{"compound": "rhombohedral MgFe2PdO6", "space_group": "#146", "method": "HSE06", "largest local moment [Bohr magnetons]": 3.96, "magnetic energy difference ΔE = E_other − EFM (lowest-energy other order) [meV per magnetic atom]": -16}
{"compound": "monoclinic Na2MnO3", "space_group": "#12", "method": "r²SCAN+U", "largest local moment [Bohr magnetons]": 2.68, "saturation magnetization [T]": 0.00, "magnetic energy difference ΔE = E_other − EFM (lowest-energy other order) [meV per magnetic atom]": -10}
{"compound": "D019 Fe3Ga", "method": "r²SCAN", "largest local moment [Bohr magnetons]": 2.61, "saturation magnetization [T]": 1.77, "magnitude of the spin polarisation of the Fermi-level density of states [%]": 22, "magnetic energy difference ΔE = E_other − EFM (lowest-energy other order) [meV per magnetic atom]": 61, "expt.": "Fe3Ga (Fm-3m): ordered moment = 1.7 μB (for Fe)"}
{"compound": "orthorhombic V5Cr", "space_group": "#65", "method": "r²SCAN+rVV10", "largest local moment [Bohr magnetons]": 0.98, "saturation magnetization [T]": 0.17, "magnitude of the spin polarisation of the Fermi-level density of states [%]": 3}